Crystal  Space group  Case  Theory  Mean atomic volume [Å^3/atom]  observed
Mo4GaGeC2  P-6m2, #187  -  r2SCAN meta-GGA  13.3  -
Cd2Pb2Se3Te  P3m1, #156  -  PET-MAD-S 1.6 (machine-learned potential)  35.5  -
AIS  R-3m, #166  -  PET-MAD-S 1.6 (machine-learned potential)  19.9  volume 19.76 Å³/atom (diffraction)
Ba2IrO4  I4/mmm, #139  -  r2SCAN meta-GGA  15.3  -
Au7In2Ga2  C2/m, #12  -1.5% biaxial strain in the (001) plane  HSE06 hybrid DFT  19.8  -
GeSn3TeSe3  Immm, #71  -  r2SCAN meta-GGA  27.8  -
HfGeSi2O8  P3  -  r2SCAN meta-GGA  18.6  -
C6H16B2Cl4N2  P-1  -  r²SCAN+D3(BJ)  9.8  -
hafnium dioxide  Pbcn, #60  -1.5% uniaxial strain along [001]  r2SCAN meta-GGA  12.0  unstrained HfO2 (P21/c): volume 11.53 Å³/atom (diffraction)
CaMnAu2  Fm-3m, #225  -  SevenNet-l3i5 (machine-learned potential)  20.5  -
Ti3MoCo2Si3  Amm2, #38  -  DFT (PBEsol)  13.3  -
Cu5Sn  R32, #155  -  DFT (PBEsol)  13.0  -